Simulation summary

According to PET-MAD-S 1.6 (machine-learned potential), Ge3Si3N8 (Pm) (+1.6% biaxial strain in the (010) plane) has a cell volume per atom of 12 Å3/atom.
At the rigid-ion Morse (force field) level, 2H-ScCuO₂ shows a cell volume per atom of 13 Å3/atom. Measurements on ScCuO2 (P63/mmc) find a volume of 12.79 Å³/atom (300 K, diffraction).
At the MACE-MPA-0 (machine-learned potential) level, FeCoSi₄ (R3̄m) (biaxially strained by +2.4% in the (0001) plane) shows a cell volume per atom of 13 Å3/atom.
At the PBE+D3(BJ) level, beta-gallium(II) sulfide (P6₃/mmc) shows a cell volume per atom of 21 Å3/atom. In the lab, it shows a volume of 21.57 Å³/atom (diffraction).